Compound; Symmetry; System; Method; Remark; Computed band gap [eV]; expt.
SnTlIn₂Ti₁₂; P6̄m2; -; PW91; -; 0.0; -
Ga₂In₂SSe₃; P3m1; -; GW (G0W0 from PBE); -; 1.0; -
ordered In₀.₅Ga₀.₅N; P4̄m2; +1.8% shear strain between [110] and [001]; GW (G0W0 from PBE); -; 0.9; In0.5Ga0.5N (alloy, wurtzite, P63mc): band gap 1.75 eV (film, 295 K, optical absorption)
MoW₂Si₆; C222; +0.75% uniaxial strain along [100]; SCAN; doubtful: the gap is so narrow that the bands may be crossed or inverted; 0.1; -
GaRbF₄; I4̄m2; on the lattice of CsGaF4; DFT-PBE; -; 5.3; -
β-Y2Si2O7; C2/m; +2.25% shear strain between [010] and [100]; DFT-r2SCAN; -; 5.4; -
HfSiC₂; Cm; +6.75% shear strain between [010] and [100]; HSE03; doubtful: the k-points may have missed a band edge, or a crossing of bands; 1.3; -
cubic diamond (carbon); -; -; HSE06@PBE; -; 5.3; band gap 5.33 eV (diamond)